{"compound": "ruthenium cobalt platinum silicide RuCoPtSi6", "space_group": "P3m1, trigonal", "method": "GGA-PBEsol", "volume [Å³/atom]": 14}
{"compound": "PtSeTe", "space_group": "P3m1, trigonal", "method": "rev-vdW-DF2", "volume [Å³/atom]": 23}
{"compound": "Mg2Se3TeZn2", "space_group": "R3m, rhombohedral", "method": "GGA-PBEsol", "volume [Å³/atom]": 26}
{"compound": "Al5As4InP2", "space_group": "Pmm2, orthorhombic", "system": "(010) plane strained biaxially by +1.2%", "method": "PET-OMat-S (machine-learned potential)", "volume [Å³/atom]": 24}
{"compound": "GeO3Ti", "space_group": "Amm2, orthorhombic", "method": "PBE+U", "volume [Å³/atom]": 13}
{"compound": "As3H2NaO9", "space_group": "P-1, triclinic", "system": "(001) plane strained biaxially by +1%", "measured": "unstrained As3H2NaO9 (P-1): volume 11.56 Å³/atom (diffraction)", "method": "SevenNet-l3i5+D3(BJ) (machine-learned potential)", "volume [Å³/atom]": 12}
{"compound": "calcium palladium germanide CaPd2Ge2", "space_group": "I4/mmm, tetragonal", "system": "(001) plane strained biaxially by +1.5%", "method": "GGA-PBEsol", "volume [Å³/atom]": 19}
{"compound": "barium tin lead oxide Ba2SnPbO6", "space_group": "P4/mmm, tetragonal", "system": "at 2.5 GPa", "method": "MACE-MPA-0 (machine-learned potential)", "volume [Å³/atom]": 15}
{"compound": "hafnium platinum silicide HfPtSi", "space_group": "F-43m, cubic", "measured": "HfPtSi (Pnma): volume 15.91 Å³/atom (diffraction)", "method": "SevenNet-l3i5 (machine-learned potential)", "volume [Å³/atom]": 19}
{"compound": "InSn", "space_group": "Cmme", "system": "-3% biaxial strain in the (100) plane", "method": "GGA-PBE", "volume [Å³/atom]": 28}
{"compound": "stishovite (O2Si)", "measured": "volume 7.76 Å³/atom (diffraction)", "method": "SevenNet-0 (machine-learned potential)", "volume [Å³/atom]": 8}
{"compound": "indium gallium phosphide In3GaP4", "space_group": "Cm, monoclinic", "method": "PET-OMAD-S (machine-learned potential)", "volume [Å³/atom]": 24}